Computed values

- Li6PBi in P-6m2, -1.5% isotropic strain within the (0001) plane: PET-OMAD-S (machine-learned potential) lowest zone-center optical phonon frequency (negative if imaginary) -128.0 cm⁻¹
- Cu2GaAl2 in P3m1, at 4 GPa: LAK density of states N(E) averaged over approximately E_F ± 0.2 eV 0.221 states/eV per atom
- Ta5CrC6 in C2/m: optB88-vdW formation energy per atom -0.59 eV per atom
- CrPb2O5 in C2/m: LDA V/N 15.2 Å^3/atom; vs experiment: volume = 16.27 Å³/atom (293 K, diffraction)
- D024 HfPd3: vdW-DF-cx (remark: doubtful: it includes the strain energy of another functional's geometry) formation energy per atom -0.89 eV per atom; vs experiment: formation enthalpy = -354 kJ/mol
- Sc2In2GaN5 in Cm, +1.5% shear strain between [100] and [010]: r²SCAN electron effective mass 0.22 m₀
- O1-NiO2 in P-3m1, +1.5% biaxial strain in the (0001) plane: r2SCAN+rVV10 (remark: without LO-TO splitting) top zone-centre optical mode 665 cm⁻¹
- InS in C2/m, constrained to the InSe lattice: rSCAN calculated minimum direct energy gap 1.661 eV; vs experiment: unstrained InS (Pnnm): smallest direct gap = 2.45 eV (single crystal, 290 K, electroreflectance)